Computed values

Within PBEsol, GeSi3 [P3m1] (+3% biaxial strain in the (0001) plane) is found to have a lowest q = 0 optical phonon frequency ν_opt (minus sign if imaginary) of 82.69 cm⁻¹.
Within LDA, a sheet of NbSe2 (+2% biaxial strain in its plane) is found to have a lowest q = 0 optical phonon frequency ν_opt (minus sign if imaginary) of 125.3 cm⁻¹.
HfZr₅N₆ [Pmmm] was studied in PET-OMat-S (machine-learned potential), where its lowest q = 0 optical phonon frequency ν_opt (minus sign if imaginary) equals 101.0 cm⁻¹.
Within PBEsol, alpha-LiGaO₂ (-1.2% uniaxial strain along [11-20]) is found to have a lowest q = 0 optical phonon frequency ν_opt (minus sign if imaginary) of 205.0 cm⁻¹, an orientationally averaged electronic relative permittivity εr,∞ of 3.723 and a long-wavelength index of refraction (isotropic average) of 1.929. Experiment gives unstrained LiGaO2 (Pna21) an electronic permittivity of 3.017 (along c, ellipsometry) and a refractive index of 1.7604 (single crystal, at 660 nm, greatest principal value).
BeZnSeTe [P3m1] (+1.5% biaxial strain in the (0001) plane) was studied in PBE, where its lowest q = 0 optical phonon frequency ν_opt (minus sign if imaginary) equals 58.63 cm⁻¹.
Within PBEsol, HgZnTe2 [P3m1] (+1.5% uniaxial strain along [0001], other dimensions held) is found to have a lowest q = 0 optical phonon frequency ν_opt (minus sign if imaginary) of 24.10 cm⁻¹.
Within PET-MAD-S 1.6 (machine-learned potential), SnCd2Te3 [I4/mmm] is found to have a lowest q = 0 optical phonon frequency ν_opt (minus sign if imaginary) of 24.51 cm⁻¹.
CO2 [Fd-3m] was studied in PBEsol, where its lowest q = 0 optical phonon frequency ν_opt (minus sign if imaginary) equals -406.4 cm⁻¹ and its orientationally averaged electronic relative permittivity εr,∞ equals 2.925.
In₂Cu [Fm3̄m] (+1.6% uniaxial strain along [001], other dimensions held) was studied in PET-OMat-S (machine-learned potential), where its lowest q = 0 optical phonon frequency ν_opt (minus sign if imaginary) equals 102.4 cm⁻¹.
InGaPSb [P3m1] was studied in PET-OMAD-S+D3(BJ) (machine-learned potential), where its lowest q = 0 optical phonon frequency ν_opt (minus sign if imaginary) equals 40.22 cm⁻¹.
Within MACE-MPA-0 (machine-learned potential), CdZnAsBr [R3m] is found to have a lowest q = 0 optical phonon frequency ν_opt (minus sign if imaginary) of -66.65 cm⁻¹.
Within PET-OMAD-S (machine-learned potential), a freestanding sheet of Sb₂Se₂Te (+3% biaxial strain in its plane) is found to have a lowest q = 0 optical phonon frequency ν_opt (minus sign if imaginary) of 44.23 cm⁻¹.
SrZnOTe [Cmcm] was studied in SevenNet-l3i5 (machine-learned potential), where its lowest q = 0 optical phonon frequency ν_opt (minus sign if imaginary) equals -125.0 cm⁻¹.
Within PBE, ordered Ga₀.₅Al₀.₅As₀.₅Sb₀.₅ [Pmm2] is found to have a lowest q = 0 optical phonon frequency ν_opt (minus sign if imaginary) of 66.98 cm⁻¹.
hcp Cd [P63/mmc] (-3% biaxial strain in the (10-10) plane) was studied in PBEsol, where its lowest q = 0 optical phonon frequency ν_opt (minus sign if imaginary) equals 16.56 cm⁻¹.
In3GaS4 [P3m1] was studied in MACE-MPA-0+D3(BJ) (machine-learned potential), where its lowest q = 0 optical phonon frequency ν_opt (minus sign if imaginary) equals 25.82 cm⁻¹.
Within r2SCAN+D3(BJ), InAl3Sb2As2 [Amm2] is found to have a lowest q = 0 optical phonon frequency ν_opt (minus sign if imaginary) of 42.10 cm⁻¹.
CSi3 [P-4m2] was studied in LDA, where its lowest q = 0 optical phonon frequency ν_opt (minus sign if imaginary) equals 181.7 cm⁻¹.
PbZnSe₂ [R3̄m] was studied in PET-OMAD-S (machine-learned potential), where its lowest q = 0 optical phonon frequency ν_opt (minus sign if imaginary) equals 38.27 cm⁻¹.
Ga₂AsCl [Pmn2₁] (+2% biaxial strain in the (001) plane) was studied in r2SCAN, where its lowest q = 0 optical phonon frequency ν_opt (minus sign if imaginary) equals 43.61 cm⁻¹.
PbFCl [F4̄3m] was studied in LDA, where its lowest q = 0 optical phonon frequency ν_opt (minus sign if imaginary) equals 51.81 cm⁻¹, its orientationally averaged electronic relative permittivity εr,∞ equals 4.224, its long-wavelength index of refraction (isotropic average) equals 2.055 and its optical birefringence (extraordinary minus ordinary) equals 0.000. Measurements on PbFCl (matlockite, P4/nmm) find a refractive index of 2.1 (at 589 nm).
Within PBE, HfTaN₂ [P3̄m1] is found to have a lowest q = 0 optical phonon frequency ν_opt (minus sign if imaginary) of 117.3 cm⁻¹.
MgAl [P4/mmm] was studied in r2SCAN, where its lowest q = 0 optical phonon frequency ν_opt (minus sign if imaginary) equals 217.2 cm⁻¹.
Within PBE, CdSc₂O₄ [Fd3̄m] (on the lattice of CdIn2O4) is found to have a lowest q = 0 optical phonon frequency ν_opt (minus sign if imaginary) of 108.5 cm⁻¹.